MoSi2-type Ti2Pd in I4/mmm was studied in rev-vdW-DF2, where its volume equals 15.8 Å³/atom. Measurements on Ti2Pd (I4/mmm) find a volume of 16.00 Å³/atom (diffraction).
AlAgSSe in Cc was studied in PBE, where its volume equals 23.4 Å³/atom.